First-principles data

BeZnO2 (I-42d) by DFT (PBE) -> cell length a 4.302 angstrom, c-axis lattice parameter 8.017 angstrom
Al, (0001) film, about 7 Å thick, with In for the outermost Al by DFT (PBE) -> calculated VBM–CBM gap 0.00 eV
rhombohedral CsGeBr3 (R3m), (11-20) surface, 4.0 Å film by DFT (PBE) -> E_vac − E_CBM 2.80 eV
tetragonal Ti-Mn-Co compound Ti2MnCo(1 1 0) surface (P4/mmm, no. 123), t_film = 4.2 Å by DFT (PBE) (remark: doubtful) -> E_vac − EF 4.02 eV
CaPd2Si2 (Fmmm) by DFT (PBEsol) -> cell length a 5.883 angstrom, lattice constant b 5.899 angstrom, c-axis lattice parameter 9.844 angstrom, crystal density 6.010 g/cm³, average distance from each atom to its closest neighbor 2.564 angstrom, mean bond length at the Pd site for 4-fold coordination 2.438 angstrom
tetragonal Ba2FeNbO6 (barium iron niobium oxide) (P4/mmm, no. 123) by DFT (r2SCAN) (remark: not the ground state) -> near-Fermi-level density of states (DOS, window half-width ≈ 0.4 eV) 0.141 states/eV per atom, spin polarisation of the electronic states near the Fermi level -53.80 %, maximum local spin moment 3.990 μ_B
MgCdTe2 (R3m) by DFT (PBE) -> formation energy per atom -0.67 eV/atom
tetragonal Ni-Cu-Al compound NiCuAl2 (P4/mmm, no. 123) by WC (remark: doubtful: the average over energy may be far from the value at the Fermi level itself, and can even change the other way) -> near-Fermi-level density of states (DOS, window half-width ≈ 0.4 eV) 0.239 states/eV per atom
monoclinic Pt3PdSi4 (platinum palladium silicide) (Pm, no. 6), neutral vacant Pd site, periodic cell with 32 atoms by DFT (PBEsol) -> near-Fermi-level density of states (DOS, window half-width ≈ 0.4 eV) 0.251 states/eV per atom
bcc Fe (Im-3m) by SCAN -> near-Fermi-level density of states (DOS, window half-width ≈ 0.4 eV) 0.827 states/eV per atom, spin polarisation of the electronic states near the Fermi level 13.63 %, maximum local spin moment 2.384 μ_B; vs expt.: ordered moment = 2.2 μB (for Fe, polarized neutron diffraction)
NaAuO2 (C2/m), (100) surface, 8.9 Å film by DFT (PBE) -> E_vac − E_CBM 4.60 eV
wurtzite CdTe(11-20) surface, t_film = 6.9 Å by optB88-vdW -> calculated direct band gap 1.798 eV; vs expt.: CdTe (wurtzite, P63mc): band gap = 1.53 eV (nanostructure, micro-photoluminescence)
tetragonal Si3C2Ge(1 0 0) surface (I-4m2, no. 119), t_film = 4.9 Å by DFT (PBEsol) -> E_vac − EF 4.96 eV
orthorhombic InAl2SbAs2(1 0 0) surface (Imm2, no. 44), t_film = 6.3 Å by DFT (r2SCAN) -> average distance from each atom to its closest neighbor 2.525 angstrom, z_max − z_min of the slab's atomic positions 5.100 angstrom, separation of the closest pair of atoms 2.445 angstrom
BaMg2Sb2 (P-3m1) by PET-OMat-S (machine-learned potential) -> cell volume per atom 33.1 Å³ per atom; vs expt.: volume = 31.92 Å³/atom (diffraction)
Lu2AlGaB8 (Amm2), neutral Ga-on-Lu antisite, 24-atom cell, from the pure elements by DFT (r2SCAN) -> formation energy 5.22 eV